{"compound": "Cs2Ni3Se4", "space_group": "Fmmm, no. 69", "method": "DFT-HSE06", "calculated minimum direct band gap [eV]": 2.33}
{"compound": "Bi2Na2O5Sr", "space_group": "P1, no. 1", "method": "DFT-HSE06", "calculated minimum direct band gap [eV]": 3.24}
{"compound": "HgGeF6", "space_group": "R-3", "method": "DFT-HSE06", "calculated minimum direct band gap [eV]": 4.98}
{"compound": "Al2CaF8", "space_group": "C222, no. 21", "method": "DFT-HSE06", "calculated minimum direct band gap [eV]": 9.01, "ρ_calc [g/cm3]": 2.46, "decomposition energy ΔE_d (compound minus competing phases) [meV/atom]": 67}
{"compound": "delta-O3U", "method": "r2SCAN+U", "calculated minimum direct band gap [eV]": 2.30, "lab value": "O3U (P21): band gap 2.17 eV (experimental value quoted from Idriss)"}
{"compound": "BrMoS", "space_group": "F-43m, no. 216", "method": "DFT-HSE06", "calculated minimum direct band gap [eV]": 1.84}
{"compound": "BeMgTe2", "space_group": "Pna21, no. 33", "method": "DFT-HSE06", "calculated minimum direct band gap [eV]": 3.27}
{"compound": "Au4Se3Tl2", "space_group": "Pmmn, no. 59", "method": "DFT-PBE", "calculated minimum direct band gap [eV]": 1.07}
{"compound": "K2B2S3O13", "space_group": "C2", "method": "DFT-HSE06", "calculated minimum direct band gap [eV]": 8.09}
{"compound": "Te3Y2", "space_group": "Cmcm, no. 63", "system": "non-spin-polarized", "method": "r2SCAN+rVV10", "calculated minimum direct band gap [eV]": 0.65}
{"compound": "olivine FePO4", "space_group": "Pnma", "method": "r2SCAN+U", "calculated minimum direct band gap [eV]": 2.77}
{"compound": "AlLuO3 perovskite", "method": "DFT-HSE06", "calculated minimum direct band gap [eV]": 7.76}
{"compound": "Br2Eu2H4Zn", "space_group": "C2, no. 5", "method": "DFT-r2SCAN", "calculated minimum direct band gap [eV]": 0.94}
{"compound": "AlF6K2Li", "space_group": "P63mc, no. 186", "method": "DFT-PBE", "calculated minimum direct band gap [eV]": 7.19}
{"compound": "K4O12Sb3V", "space_group": "R-3m, no. 166", "method": "DFT-HSE06", "calculated minimum direct band gap [eV]": 3.31}
{"compound": "TlBI4", "space_group": "I41/amd", "method": "DFT-HSE06", "calculated minimum direct band gap [eV]": 3.40}
{"compound": "CrMnO3", "space_group": "Ibca, no. 73", "method": "DFT-r2SCAN", "calculated minimum direct band gap [eV]": 0.81}
{"compound": "Cs2F6HeSi", "space_group": "P-3m1, no. 164", "method": "r2SCAN0", "calculated minimum direct band gap [eV]": 9.87, "ρ_calc [g/cm3]": 3.16, "decomposition energy ΔE_d (compound minus competing phases) [meV/atom]": 46}
{"compound": "Lu4O14ReV3", "space_group": "R-3m, no. 166", "method": "PBE0", "calculated minimum direct band gap [eV]": 2.28, "ρ_calc [g/cm3]": 8.48}
{"compound": "Cs2AgInCl6 double perovskite", "space_group": "Fm-3m", "method": "DFT-PBE", "calculated minimum direct band gap [eV]": 1.04}
{"compound": "Cl6Rb2Re", "space_group": "Fm-3m, no. 225", "method": "r2SCAN+rVV10", "calculated minimum direct band gap [eV]": 1.95}
{"compound": "NiS3", "space_group": "P4/nmm", "method": "DFT-PBE", "calculated minimum direct band gap [eV]": 0.81}
{"compound": "F6KPa", "space_group": "Cmme, no. 67", "method": "DFT-HSE06", "calculated minimum direct band gap [eV]": 6.46}
{"compound": "Sr2NbMoO6", "space_group": "P21/c", "method": "r2SCAN+U", "calculated minimum direct band gap [eV]": 2.04}